First-principles data

| compound | space group | method | V/N [Å³ per atom] | experimental value |
|---|---|---|---|---|
| CaCdPb | P6₃mc | GGA-PBE | 29 | - |
| BaAg2Hg2O4 | P4/nbm | r²SCAN+rVV10 | 18 | volume 18.11 Å³/atom (diffraction) |
| EuBrCl | Pnma | r²SCAN+rVV10 | 26 | - |
| thorium tellurite (Th(TeO₃)₂) | P2₁/c | PBE0 | 16 | - |
| Pd₃Se₃SCl₂ | Cm | r²SCAN+rVV10 | 21 | - |
| CaOs2Si2 | I4/mmm | r²SCAN | 17 | - |
| AgTaO₂(TeO₃) | C2/m | r²SCAN | 15 | - |
| iron germanium sulfide (Fe₂GeS₄) | I4̄2m | r²SCANh | 23 | - |
| LiLaCdAs2 | P3m1 | r²SCAN | 24 | - |
| CsKCu₄S₄ | Cmmm | r²SCAN | 21 | - |
| Hf₅Si₃C | P6₃/mcm | r²SCAN | 16 | - |
| ordered ReI₁.₅Cl₂.₅ | P2/c | r²SCAN+rVV10 | 29 | - |
| beta-sulphur trioxide | - | r²SCAN | 14 | volume 13.78 Å³/atom (diffraction) |
| strontium gallium tantalate (Sr₂GaTaO₆) | R3̄ | r²SCAN | 12 | Sr2GaTaO6 (I4/m): volume 12.27 Å³/atom (298 K, diffraction) |
| Ba₂ZnAs₂ | Ibam | HSE | 31 | volume 30.14 Å³/atom (200 K, diffraction) |
| NaCaCuFeO₄ | Pmmm | r²SCAN+U | 12 | - |
| cesium manganese tribromide (CsMnBr₃) | Pm3̄m | r²SCAN+U+rVV10 | 31 | CsMnBr3 (P63/mmc): volume 32.76 Å³/atom (diffraction) |
| SbTeBr | P3m1 | vdW-DF3-opt2 | 33 | - |
| OsIrB | P2₁3 | GGA-PBE | 12 | - |
| CePtSi2 | Cmcm | r²SCAN | 19 | volume 18.99 Å³/atom (diffraction) |
| KCoBr₃ | R3̄c | r²SCAN+rVV10 | 26 | - |
| IrTe₆Br₃ | R3̄c | r²SCAN+rVV10 | 31 | - |
| K₂MnTiSe₄ | I4̄ | r²SCAN | 31 | - |
| LiGe₂ICl₄ | C2 | rev-vdW-DF2 | 26 | - |